Computed values

- L12 Fe₃Pt: r2SCAN total magnetic moment per atom 2.3 μB/atom; vs measured: saturation moment per atom = 2.15 μB
- barium nickel arsenide BaNi₈As₄ (I4/m, no. 87): PBE mean atomic volume 15 A^3/atom